Simulation summary

Calculations on LaAgTe [P4/nmm] with HSE06 yield a volume of 30 Å³ per atom.

With mTASK, we obtain for Mg5 Se2 Te3 [R3m] a theoretical energy gap of 4.6 eV.

With PBEsol, we obtain for Bi2 O5 Sn1 [Cmc21] a calculated density of 8.235 g cm⁻³, a mean nearest-neighbor separation of 2.065 angstrom, a cell parameter a of 16.47 angstrom, a lattice constant b of 5.552 angstrom, a c lattice constant of 5.438 angstrom and an average distance from the Sn site to its 4 nearest neighbors of 1.970 angstrom.

Calculations on Mg2Cd3SeTe4 [R3m] (+0.8% biaxial strain in the (10-10) plane) with r2SCAN yield a lowest q = 0 optical phonon frequency ν_opt (minus sign if imaginary) of 22.43 cm-1.

With PBEsol, we obtain for N2 Sc1 Y2 [Cm] a bulk elastic modulus of 108 GPa.

Calculations on ZrNb2WP4 [Pmm2] (on the lattice of TaNb2WP4) with r2SCAN yield a resistivity ρ at 300 K of 47 uOhm cm.

Calculations on Ag1 Cu3 Mg1 Y1 [R3m] with HSE06 (remark: without LO-TO splitting) yield an ω_max(Γ) of 239 cm-1.

Calculations on Au2 Ba1 Si1 Te4 [I222] with PBEsol yield a volume of 31 Å³ per atom.

Calculations on Ca1 O2 Sr1 [Pnma] with r2SCAN+D3(BJ)-ATM yield a static dielectric constant ε_0 of 15.

Calculations on Mo7 Ti1 [P4/mmm] with HSE06 (remark: without LO-TO splitting) yield an ω_max(Γ) of 312 cm-1.

With PBEsol, we obtain for Al1 Pd6 Y1 [P4/mmm] a lowest q = 0 optical phonon frequency ν_opt (minus sign if imaginary) of 98.86 cm-1, a phonon-induced electrical resistivity parallel to the basal plane at 300 K of 24.43 uOhm cm, a ρ_c (phonon-limited, 300 K) of 20.35 uOhm cm, a λ_e-ph of 0.319 and a mean free path of electrons at 300 K of 9.856 nm.

With LDA, we obtain for Mo1 S2 Se6 Ti2 W1 [Pmm2] (+2% biaxial strain in the (010) plane, other dimensions held) a N(E) within ~0.4 eV of E_F of 0.613 states/eV per atom.

In the lab, WSi2 (I4/mmm) shows a highest zone-centre phonon of 450 cm⁻¹ (film, Raman scattering). With MACE-MPA-0 (machine-learned potential), we obtain for hexagonal WSi2 [P6222] (remark: without LO-TO splitting) an ω_max(Γ) of 430 cm-1.

With PET-OMAD-S (machine-learned potential), we obtain for Ga6N4PAs [P3m1] a C44 of 59.88 GPa, a Voigt-Reuss-Hill Poisson ratio ν_VRH of 0.288, an empirically estimated Vickers hardness of 8.980 GPa, a v_L (polycrystal) of 5.957 km/s, a transverse acoustic velocity v_T in polycrystalline form of 3.248 km/s and a Debye temperature from elastic constants of 444.9 K.

With r2SCAN+rVV10+SOC, we obtain for Li2 Na1 Rh3 Sn3 Zr3 [Imm2] (at 6 GPa) a theoretical minimum direct energy gap of 1.582 eV.

With SevenNet-l3i5+D3(BJ) (machine-learned potential), we obtain for Sb2Se2Te [R3m] (+1.2% uniaxial strain along [1-100]) (remark: without LO-TO splitting) an ω_max(Γ) of 190 cm-1.